DFT results

formula & space group & theory & remark & heat of formation [eV/atom] & measured \\
\hline
germanium diselenide (GeSe$_2$) & P4$_1$2$_1$2 & vdW-DF3-opt1 & - & -0.15 & GeSe2 (P21/c): formation enthalpy = -102 kJ/mol (by combustion calorimetry in fluorine) \\
Zr4TaC5 & I4/m & HSE06 & doubtful: it includes the strain energy of another functional's geometry & -0.99 & - \\